DFT (PBEsol) gives the (110) surface plane of PtCuAl4 in Cmme (film thickness 8.9 Å) an E_vac − EF of 4.53 eV. DFT (PBEsol) gives a nanosheet of NbSe2 (niobium diselenide) an E_vac − EF of 5.58 eV. RPBE predicts that the (010) surface plane of MnP-type platinum silicide (film thickness 5.4 Å) has an E_vac − EF of 4.75 eV. In experiments on PtSi (Pnma), the work function is 5.4 eV (approximate mid-value of reported values). DFT (PBEsol) predicts that a nanosheet of CuGaO2 (copper gallium oxide) (remark: doubtful) has an E_vac − EF of 4.66 eV. DFT (PBEsol) predicts that the (0001) surface plane of WMo2 in P-3m1 (film thickness 8.2 Å) has an E_vac − EF of 4.19 eV. DFT (PBEsol) gives a (110)-cut slab of Nb (niobium) (~12 Å thick, outermost Nb replaced by Ni) an E_vac − EF of 4.24 eV. DFT (r2SCAN) gives the (110) surface plane of bcc vanadium (film thickness 6.3 Å) an E_vac − EF of 4.93 eV. In the lab, V (Im-3m) shows a work function of 4.12 eV (thermionic). DFT (PBE) gives a nanosheet of orthorhombic tungsten ditelluride (1-layer-thick film) an E_vac − EF of 4.38 eV. In the lab, WTe2 (Pmn21) shows a work function of 4.9 eV ((001) face, laser ARPES). PBE+D3(BJ) predicts that a nanosheet of Hf2P3I3 in Pm (1-layer-thick film) (remark: doubtful) has an E_vac − EF of 5.11 eV. WC gives the (100) surface plane of Ni2B (dinickel boride) in I4/mcm (film thickness 4.9 Å) an E_vac − EF of 4.45 eV. DFT (PBEsol) gives a (001)-cut slab of Co (cobalt) (thickness ≈ 9 Å) an E_vac − EF of 4.78 eV. DFT (PBE) gives the (110) surface plane of TaW in Pm-3m (film thickness 13.8 Å) an E_vac − EF of 4.74 eV. DFT (r2SCAN) gives the (001) surface plane of C49-titanium disilicide (film thickness 7.1 Å) an E_vac − EF of 4.51 eV. In experiments on TiSi2 (Fddd), the work function is 4 eV. DFT (r2SCAN) predicts that the (010) surface of WGeSi in Cmmm (16.2 Å film) has an E_vac − EF of 4.39 eV. r2SCAN+D4 gives Sb at the Te position (SbTe) in a sheet of CuTe (copper monotelluride) (1 of 16 replaced) an E_vac − EF of 4.70 eV. DFT (PBE) gives the (10-10) surface of hexagonal ReB2 in P63/mmc (5.0 Å film) an E_vac − EF of 4.55 eV. DFT (PBEsol) gives the (100) surface plane of VCoSi in Pnma (film thickness 11.8 Å) an E_vac − EF of 4.92 eV. DFT (PBE) predicts that the (11-20) surface plane of RuIr in P-6m2 (film thickness 5.4 Å) has an E_vac − EF of 4.78 eV. DFT (PBE) gives the (111) surface of CdH2 in Fm-3m (14.6 Å film) (remark: doubtful: the cells may differ in a second way, such as a distortion that only some of them made, so their differences needn't come from the stated change) an E_vac − EF of 4.14 eV. DFT (r2SCAN) predicts that the (010) surface plane of ordered Zr0.5Ti0.5Si in Pmc21 (film thickness 10.3 Å) has an E_vac − EF of 3.77 eV. RPBE predicts that a (111) film of Fe3Ga (about 8 Å thick, with Pt for the outermost Fe) has an E_vac − EF of 4.66 eV. DFT (r2SCAN) predicts that the (100) surface of Cu3Al in Pmmn (6.3 Å film) has an E_vac − EF of 4.83 eV. DFT (PBE) predicts that the (010) surface plane of marcasite-type ruthenium diantimonide (film thickness 13.3 Å) has an E_vac − EF of 4.60 eV. rVV10 predicts that a nanosheet of Sn2Ge2H has an E_vac − EF of 4.61 eV.